First-principles data

Within DFT (LDA), perovskite rubidium manganese fluoride in Pm3̄m, cubic is found to have a lattice constant a of 4.123 Å. Experiment gives RbMnF3 (Pm-3m) a = 4.25 Å.
FeB-type TiSi in Pnma was studied in AM05, where its lattice constant a equals 6.439 Å, its lattice constant b equals 3.617 Å and its lattice constant c equals 4.962 Å. When TiSi (Pnma) is measured, a = 6.55, b = 3.64, c = 4.99 Å (published cell of synthetic TiSi, on the paper's own axes).
Within BLYP, Nd₁₀OSe₁₄ in I4₁/acd, tetragonal is found to have a lattice constant a of 16.083 Å and a lattice constant c of 21.292 Å. In the lab, it shows a = 15.598, c = 20.629 Å (293 K, diffraction).
spinel cadmium chromium sulfide in Fd3̄m, cubic was studied in MS2, where its lattice constant a equals 10.273 Å. In the lab, it shows a = 10.243 Å (spinel).
cervantite (antimony tetroxide) was studied in r²SCAN0, where its lattice constant a equals 5.407 Å, its lattice constant b equals 4.802 Å and its lattice constant c equals 11.769 Å. As measured, it has a = 5.434, b = 4.809, c = 11.779 Å (single crystal, single-crystal X-ray diffraction, on the paper's own axes).
CsTa₃O₆(SeO₃)₂ in P3̄m1, trigonal was studied in DFT (r2SCAN), where its lattice constant a equals 5.550 Å and its lattice constant c equals 10.668 Å. In the lab, it shows a = 5.515, c = 10.571 Å (293 K, diffraction).
Within RPBE, D019 Mg₃Cd is found to have a lattice constant a of 6.421 Å and a lattice constant c of 5.108 Å. Experiment gives Mg3Cd (P63/mmc) a = 6.31 Å (hP8).
B1 cesium fluoride was studied in AM05, where its lattice constant a equals 6.052 Å. As measured, it has a = 6.02 Å (NaCl structure, 293 K).